{"formula": "La2ZnIrO6", "sg": "P2_1/c, monoclinic", "lab value": "ordered moment 0.87 μB (monoclinic double perovskite, for Ir, 1.8 K, neutron powder diffraction)", "xc": "DFT (r2SCAN)", "largest single-site spin moment (m_max) [μ_B]": 0.641}
{"formula": "PrSeCl", "sg": "P4/nmm", "case": "on the lattice of PrTeCl", "xc": "DFT-PBEsol", "largest single-site spin moment (m_max) [μ_B]": 1.969}
{"formula": "LiFeC2O6", "sg": "R-3, rhombohedral", "xc": "DFT (r2SCAN)", "remark": "not the ground state", "largest single-site spin moment (m_max) [μ_B]": 4.108}
{"formula": "CdMnSe2", "sg": "Cm, monoclinic", "case": "+0.8% biaxial strain in the (001) plane", "xc": "PBE0", "largest single-site spin moment (m_max) [μ_B]": 4.475}
{"formula": "Mn2CrSiS6", "sg": "R3, rhombohedral", "case": "on the lattice of Mn2CrGeS6", "xc": "HISS", "largest single-site spin moment (m_max) [μ_B]": 4.439}
{"formula": "Re3Fe", "sg": "P6_3/mmc, hexagonal", "xc": "optPBE-vdW", "remark": "doubtful", "largest single-site spin moment (m_max) [μ_B]": 0.605}
{"formula": "NaNi2BiF8", "sg": "I422", "xc": "DFT (r2SCAN)", "largest single-site spin moment (m_max) [μ_B]": 1.770}
{"formula": "Sr3CuPtO6", "sg": "C2/c, monoclinic", "xc": "DFT (LDA)", "largest single-site spin moment (m_max) [μ_B]": 0.000}
{"formula": "UWB4", "sg": "Cmmm, orthorhombic", "case": "+3% biaxial strain in the (001) plane", "xc": "BLYP", "remark": "doubtful", "largest single-site spin moment (m_max) [μ_B]": 0.737}
{"formula": "AmI2 (americium(II) iodide)", "sg": "P2_1/c, monoclinic", "xc": "WC", "largest single-site spin moment (m_max) [μ_B]": 6.612}
{"formula": "FeOI", "sg": "P2/c", "xc": "r²SCAN+rVV10", "largest single-site spin moment (m_max) [μ_B]": 3.782}
{"formula": "MnZrO3", "sg": "R3c, rhombohedral", "case": "+0.75% biaxial strain in the (0001) plane", "xc": "DFT (r2SCAN)", "largest single-site spin moment (m_max) [μ_B]": 4.475, "strain energy [meV atom⁻¹]": 1.211, "average in-plane normal stress (+ tensile, − compressive) [GPa]": 2.256}